Computed values

mBEEF run on LiAgBa2Te2F2 (P-4m2, #115) finished: strong-absorption onset (α = 10 μm⁻¹) = 3.221 eV, spectral reflectance at 589 nm = 18.38 %, optical constant n at 589 nm = 2.501, k (589 nm) = 0.000, optical constant n at 193 nm = 1.362, k (193 nm) = 1.551
EAM (force field) run on W3Ta (Immm, #71), -3% equibiaxial strain in (100) finished: energy difference ΔE with respect to the unstrained lattice = 41.48 meV atom⁻¹, average in-plane stress (σxx + σyy)/2 (tensile > 0) = -13.42 GPa
PET-OMAD-S (machine-learned potential) run on SnGe9Si2 (P-4m2, #115) (remark: without LO-TO splitting) finished: maximum zone-center phonon frequency (no LO-TO splitting) = 381 cm^-1
rVV10 run on C12H14N4O6Hg (P-1, #2) finished: bulk modulus B0 = 17 GPa
PBEsol run on tetragonal VLaO4 (I41/amd, #141), uniaxial strain ∥ [100]: +1% finished: mean atomic volume = 15 Å³ per atom; vs measured: unstrained VLaO4 (P21/c): volume 13.91 Å³/atom (diffraction)
PBEsol run on BiTl2O5 (C2/c, #15) finished: mean atomic volume = 15 Å³ per atom
PBEsol run on FeCo5Li2 (I4/mmm), -2.4% uniaxial strain along [100] finished: mean atomic volume = 11 Å³ per atom
OFR2 run on AlB2-type MnB2 (P6/mmm) finished: net magnetic moment μ = 0.0 μ_B/atom; vs measured: saturation moment per atom 0.0833 μB (AlB2 type, bulk magnetic measurements)
HSE06 run on Pb7Se5Te2 (R3m) finished: theoretical lowest direct band-gap energy E_dir = 1.666 eV
MACE-MPA-0 (machine-learned potential) run on ordered CuTe0.5S0.5 (Cmc21, #36) finished: E_f = -0.1 eV atom⁻¹
r²SCAN+D4 run on CB4Cl6O (R3m, #160), at p = 1 GPa finished: mean atomic volume = 20 Å³ per atom; vs measured: CB4Cl6O (R3m) at ambient pressure: volume 22.69 Å³/atom (292 K, diffraction)
mTASK run on orthorhombic perovskite NbKO3, at p = 7.5 GPa finished: CBM effective mass = 0.48 m_0